Co (Fm-3m), spins alternating (001) planes
functional: DFT-r2SCAN
density of electronic states g(E) within roughly 0.4 eV on either side of the Fermi level: 1.781 states/eV per atom
highest spin moment of any atom: 1.250 μ_B
observed: Co (cubic close-packed (fcc), nanocrystalline, Fm-3m): ordered moment = 1.8 μB (film, 21.6 nm, for Co, 300 K, SQUID magnetometry)